## Cs2Te [P4/nmm]
GGA-PBE results
magnetic moment per atom: 0.00 μ_B/atom

## wolframite-type nickel molybdate [P2/c, No. 13]
derived from a Pourbaix diagram (r2SCAN+U, with tabulated energies of ions and oxides) results
worst-case Pourbaix instability ΔG_pbx normalised per nickel atom (pH = 0, E = 1.23 to 1.8 V): 0.85 eV

## NaGaMo2O8 [P-3m1]
r²SCAN results
magnetic moment per atom: 0.00 μ_B/atom

## monoclinic AgBaS2 [C2/m, No. 12]
HSE results
enthalpy of formation: -1.17 eV per atom

## rhombohedral B6Cr4O15 [R3, No. 146]
r2SCAN+U results
enthalpy of formation: -2.54 eV per atom

## monoclinic Mo3Si4Th2 [P21/c, No. 14]
r²SCAN results
magnetic moment per atom: 0.00 μ_B/atom

## hexagonal MgNi2 [P63/mmc, No. 194]
r²SCAN results
bulk modulus B: 133 GPa

## rhombohedral Bi2CaTe4 [R-3m, No. 166]
HSE06 with spin-orbit coupling results
ΔEg (smallest vertical gap minus band gap, HSE06 with SOC): 0.00 eV
decrease in the HSE06 bandgap on including SOC: 1.10 eV

## monoclinic CoGe2Rh [P21/m, No. 11]
r²SCAN results
volume: 14.2 Å3/atom

## orthorhombic B6MnSrV [Imm2, No. 44]
r²SCAN results
bulk modulus B: 182 GPa

## hexagonal MgMn2Te3 [P63/mcm, No. 193]
r2SCAN+rVV10 results
volume: 24.8 Å3/atom

## monoclinic cesium dihydrogen arsenate [P21, No. 4]
HSE results
theoretical Eg: 6.01 eV

## monoclinic CuNa6O6Pd2 [C2/m, No. 12]
r²SCAN results
remark: the magnetic order is undecided
largest atom-resolved magnetic moment: 0.63 μB
volume magnetization μ0M: 0.00 T
magnetic energy difference ΔE = E_other − EFM (lowest-energy other order): 0.0 meV per magnetic atom

## rhombohedral Fe2LuO4 [R-3m, No. 166]
r2SCAN+U+rVV10 results
ρ: 6.82 g/cm³
energy relative to competing phases: 65 meV atom⁻¹
DOS at the Fermi level: 0.15 per eV per atom

## KAgO [Cmcm]
r²SCAN results
volume: 24.6 Å3/atom
experimental value: KAgO (I-4m2): volume = 22.20 Å³/atom (diffraction)

## NiMnF4 [P2]
r2SCAN+U results
magnetic moment per atom: 0.83 μ_B/atom

## NaOH [P212121]
GGA-PBE results
ρ: 1.88 g/cm³
energy relative to competing phases: -116 meV atom⁻¹
cohesive energy (E_coh): 3.48 eV per atom
experimental value: NaOH (Cmcm): density = 2.03 g/cm³, cohesive energy = 999.75 kJ/mol (enthalpy of atomisation at 298.15 K)

## orthorhombic cesium tetrafluoroaurate [Immm, No. 71]
HSE results
theoretical minimum direct band gap: 5.01 eV
ρ: 5.48 g/cm³
energy relative to competing phases: 15 meV atom⁻¹

## orthorhombic Ge4Pd4Tm3 [Immm, No. 71]
r²SCAN results
ρ: 10.19 g/cm³
energy relative to competing phases: -13 meV atom⁻¹
DOS at the Fermi level: 0.57 per eV per atom

## CsCuF4 [P4/nmm]
r²SCAN results
largest atom-resolved magnetic moment: 1.22 μB
volume magnetization μ0M: 0.25 T

## cubic O3SrV [Pm-3m, No. 221]
r²SCAN results
ρ: 5.47 g/cm³
energy relative to competing phases: -16 meV atom⁻¹
cohesive energy (E_coh): 6.04 eV per atom
DOS at the Fermi level: 0.27 per eV per atom

## Fr2CoO3 [C2/m]
r2SCAN+U results
enthalpy of formation: -1.31 eV per atom

## monoclinic Fe2La3O10 [C2/m, No. 12]
GGA-PBE results
magnetic moment per atom: 0.00 μ_B/atom

## Rb3GdO3 [Cmce]
r²SCAN results
ρ: 4.75 g/cm³
energy relative to competing phases: 16 meV atom⁻¹
cohesive energy (E_coh): 4.19 eV per atom

## monoclinic CrHf2O5 [C2/m, No. 12]
GGA-PBE results
magnetic moment per atom: 0.00 μ_B/atom

## tetragonal GeLi8Mg [I41/a, No. 88], spin-unpolarized
GGA-PBE results
ρ: 1.43 g/cm³
cohesive energy (E_coh): 1.96 eV per atom
DOS at the Fermi level: 0.30 per eV per atom

## rhombohedral AlIr2Mn [R-3m, No. 166]
r²SCAN results
magnetization μ_0M (r2SCAN): 0.00 T

## orthorhombic Cu3O4 [Pnnm, No. 58]
a test of r2SCAN's magnetic order (no splitting calculated) results
average altermagnetic splitting ⟨ΔE⟩ from HSE06: 0.000 eV

## orthorhombic BaF6Pb2 [Immm, No. 71]
PBE0 results
theoretical minimum direct band gap: 7.05 eV
ρ: 6.71 g/cm³
energy relative to competing phases: 3 meV atom⁻¹

## orthorhombic B5Cr4Re [Cmcm, No. 63]
GGA-PBE results
volume: 8.7 Å3/atom

## trigonal CrMn3O8Rb [P-3m1, No. 164]
HSE results
theoretical minimum direct band gap: 2.93 eV

## monoclinic Fe3Mn6Se10 [P2, No. 3]
r²SCAN results
theoretical minimum direct band gap: 0.17 eV